Computed values

| crystal | symmetry | case | functional | remark | result | experiment |
|---|---|---|---|---|---|---|
| NbRu₂Zr | Fm3̄m | - | PBEsol+DMFT | - | largest persistent d-electron local moment in the paramagnet 0.152 μ_B; largest instantaneous d-electron local moment 1.732 μ_B; quasiparticle mass enhancement factor m*/m_b 1.181 | - |
| SSn₄Sr₂Te₅ | C2/m | - | DFT-HSE06 | without LO-TO splitting | top zone-centre optical mode 221 cm^-1 | - |
| Mo₂NbSi₄Ti | Pm | - | PET-MAD-S 1.6 (machine-learned potential) | doubtful: it relaxed to a cell whose proportions differ from the given one's by over 8% | V/N 14.5 A^3/atom | - |
| AlSe₃TeTlZn | P1 | - | SCAN | doubtful: it includes the strain energy of another functional's geometry | formation energy per atom -0.57 eV atom⁻¹ | - |
| Al2BAs3 | P3m1 | -0.5% uniaxial strain along [0001] | DFT-r2SCAN | - | frequency of the lowest Γ-point optical mode (negative values denote imaginary frequencies) 69.66 cm^-1; lattice thermal conductivity at room temperature, averaged over x, y and z 34.06 W m-1 K-1; in-plane (⊥ c) lattice thermal conductivity at room temperature 36.00 W m-1 K-1; lattice thermal conductivity in the c direction at room temperature 30.19 W m-1 K-1; lattice thermal conductivity (κ_xx + κ_yy + κ_zz)/3 at room temperature with one isotope per element 34.24 W m-1 K-1 | - |
| BeZn3Hg2S5Se | Cm | - | PET-MAD-S 1.6 (machine-learned potential) | without LO-TO splitting | top zone-centre optical mode 510 cm^-1 | - |
| CoPrSi | P4/nmm | - | MS-B86bl | 4f moments left out | magnetization M 0.09 μB per atom | - |
| Nb₇V | I4/mmm | - | DFT-PBEsol | - | frequency of the lowest Γ-point optical mode (negative values denote imaginary frequencies) 107.8 cm^-1; basal-plane resistivity due to electron-phonon scattering at room temperature 25.14 μΩ-cm; c-axis resistivity due to electron-phonon scattering at room temperature 30.82 μΩ-cm; electron-phonon coupling constant λ 1.365; mean free path of electrons at room temperature 1.976 nm | - |
| AuPSr | P6̄m2 | - | DFT-r2SCAN | - | V/N 23.2 A^3/atom | - |
| ordered Si₀.₅Ge₀.₅ | R3̄m | - | DFT-PBEsol | without LO-TO splitting | top zone-centre optical mode 481 cm^-1 | Si0.5Ge0.5 (diamond-type random alloy, Fd-3m): highest zone-centre phonon 490 cm⁻¹ (film, 300 K, Raman scattering) |
| Ba₂Sb | I4/mmm | uniaxial [110] strain of -1.5%, laterally clamped | rMGGAC | doubtful | N(E) within ~0.2 eV of E_F 0.398 states/eV per atom | - |
| Al₃CuPtRh | I4/mmm | - | DFT-r2SCAN | - | formation energy per atom -0.80 eV atom⁻¹ | - |
| MoNb₂S₅Se | Cm | - | HSE06+D3(BJ) | - | formation energy per atom -1.17 eV atom⁻¹ | - |
| parascandolaite (potassium magnesium fluoride) | - | applied [001]–[110] shear of +2.25% | DFT-HSE06 | - | computed lowest direct band-gap energy E_dir 9.719 eV; elastic strain energy 0.991 meV atom⁻¹; shear stress 1.105 GPa | - |
| CuHfInSe₃ | Cmcm | - | optB86b-vdW | - | computed bandgap energy 0.26 eV | - |
| Sn2WMoS8 | P3m1 | - | r²SCAN+SOC | doubtful: it includes the strain energy of another functional's geometry | formation energy per atom -0.46 eV atom⁻¹ | - |
| LaCu4In | F-43m | +2% biaxial strain in the (001) plane | DFT-HSE06 | - | V/N 17.4 A^3/atom | - |
| Co₃CuTa₂ | R3̄m | applied [0001]–[11̄00] shear of +6.75% | DFT-PBEsol | - | N(E) within ~0.2 eV of E_F 1.056 states/eV per atom; elastic strain energy 18.93 meV atom⁻¹; shear stress 7.416 GPa | - |
| monoclinic Cu2SiS3 | Cc | +1.8% shear strain between [010] and [100] | DFT-HSE06 | - | computed bandgap energy 2.51 eV | unstrained Cu2SiS3 (Cc): band gap 2.56 eV (powder) |
| Br₂Cl₂Li₂Mg | Cmmm | - | MS1 | - | V/N 21.8 A^3/atom | - |
| Ag6Al | C2/m | - | DFT-PBEsol | - | K_0 119 GPa | - |
| CdPb₃S₂Se₂ | Pmm2 | - | DFT-PBEsol | - | formation energy per atom -0.52 eV atom⁻¹ | - |
| BiGaO₃ | Cm | - | DFT-HSE06 | - | computed bandgap energy 3.47 eV | - |
| AlIn2Se2S2 | C2/m | - | SG4 | - | computed bandgap energy 0.00 eV | - |